Calculated properties

* monoclinic hafnium zirconium silicide (HfZrSi₂) (space group #11), (001) in-plane biaxial strain of -0.5%: CHGNet 0.3.0 (machine-learned potential) V/N 17.4 Å^3/atom
* trigonal indium gallium aluminum phosphide (InGaAlP₃) (space group #156), (0001) in-plane biaxial strain of +2%: PET-OMat-S (machine-learned potential) V/N 23.3 Å^3/atom
* tetragonal GaBP₂ (space group #115), pressurized to 15 GPa: PBEsol V/N 13.9 Å^3/atom
* orthorhombic tantalum niobium carbide (Ta₃NbC₄) (space group #25), +0.5% [001] uniaxial strain: LDA V/N 11.2 Å^3/atom
* trigonal SiC (space group #156): GFN1-xTB (tight binding) V/N 11.8 Å^3/atom [observed: SiC (R3m): volume = 10.33 Å³/atom (diffraction)]
* γ-Ge₃N₄: MACE-MPA-0 (machine-learned potential) V/N 10.3 Å^3/atom
* tetragonal Fe-Co-Ni compound Fe₂CoNi (space group #139): MACE-MPA-0 (machine-learned potential) V/N 11.5 Å^3/atom
* monoclinic GaB₂N₂P (space group #8): LDA V/N 13.0 Å^3/atom
* orthorhombic CuInSiO₄ (space group #24), pressurized to 3 GPa: AM05 V/N 11.4 Å^3/atom
* tetragonal GeS₂ (space group #137), (001) in-plane biaxial strain of -4.5%: PET-MAD-S 1.6+D3(BJ) (machine-learned potential) V/N 21.2 Å^3/atom [observed: unstrained GeS2 (I-42d): volume = 22.88 Å³/atom (diffraction)]
* matlockite-type BiOI: MACE-MPA-0+D3(BJ) (machine-learned potential) V/N 24.0 Å^3/atom [observed: volume = 24.34 Å³/atom (295 K, diffraction)]
* monoclinic niobium arsenide (NbAs₂) (space group #12), C2/m symmetry prior to optimization: AM05 V/N 17.8 Å^3/atom [observed: volume = 18.01 Å³/atom (295 K, diffraction)]
* cubic Mg-Al compound Mg₃Al (space group #221): PBE+U V/N 21.1 Å^3/atom
* tetragonal Ni-Pd compound Ni₅Pd₃ (space group #139), (001) in-plane biaxial strain of -1%: MACE-MPA-0 (machine-learned potential) V/N 12.6 Å^3/atom
* Al2PAs (space group R3m), +0.5% biaxial strain in the (0001) plane: PET-OMat-S (machine-learned potential) V/N 22.3 Å^3/atom
* monoclinic Hf₄SSe₅Te₂ (space group #6): PBE+D3(BJ) V/N 25.0 Å^3/atom
* trigonal Fe-Co-Pd compound Fe₃CoPd₂ (space group #156): PBEsol V/N 12.5 Å^3/atom
* trigonal tantalum niobium nitride (TaNbN) (space group #156), +1% [0001] uniaxial strain: PBE V/N 13.7 Å^3/atom
* orthorhombic Ta₃Ge₂Si₄ (space group #42): r²SCAN V/N 15.0 Å^3/atom
* cubic CsRbSbTlCl₆ (space group #216): rev-vdW-DF2 V/N 36.1 Å^3/atom
* rock-salt CsCl: r2SCAN+D3(BJ) V/N 42.0 Å^3/atom [observed: volume = 43.24 Å³/atom (diffraction)]
* Pb3SeTe2 (space group P-3m1), at 3 GPa: optB88-vdW V/N 31.4 Å^3/atom
* tetragonal Zr₂GeSiO₈ (space group #82), +0.8% [100] uniaxial strain: PET-OMat-S (machine-learned potential) V/N 10.4 Å^3/atom
* trigonal Sb₂O₃ (space group #164): PBE V/N 14.4 Å^3/atom [observed: Sb2O3 (Fd-3m): volume = 17.17 Å³/atom (diffraction)]
* cubic SnAsF (space group #216), pressurized to 6 GPa: PBEsol V/N 18.0 Å^3/atom
* rhombohedral scandium aluminum nitride (ScAlN₂) (space group #166): PET-OMat-S+D3(BJ) (machine-learned potential) V/N 9.7 Å^3/atom
* orthorhombic tungsten titanium oxide (WTi₃O₈) (space group #65): PBE V/N 10.9 Å^3/atom
* monoclinic niobium tungsten ruthenium oxide (NbWRu₂O₈) (space group #10), (100) in-plane biaxial strain of -0.8%: PET-OMat-S (machine-learned potential) (remark: doubtful: it relaxed to a cell whose proportions differ from the given one's by over 8%) V/N 11.5 Å^3/atom
* orthorhombic InB₃Sb₄ (space group #25): PBE V/N 21.9 Å^3/atom
* orthorhombic BaCo₂CN (space group #69), (001) in-plane biaxial strain of -1.5%: PBEsol V/N 16.3 Å^3/atom
* orthorhombic Mn-Fe-Ni compound MnFeNi₂ (space group #47), (001) in-plane biaxial strain of -1%: PET-OMat-S (machine-learned potential) (remark: doubtful: it relaxed to a cell whose proportions differ from the given one's by over 8%) V/N 11.6 Å^3/atom
* rhombohedral Zn₅S₃Se₂ (space group #160), (101̄0) in-plane biaxial strain of -1.5%: PBE V/N 21.1 Å^3/atom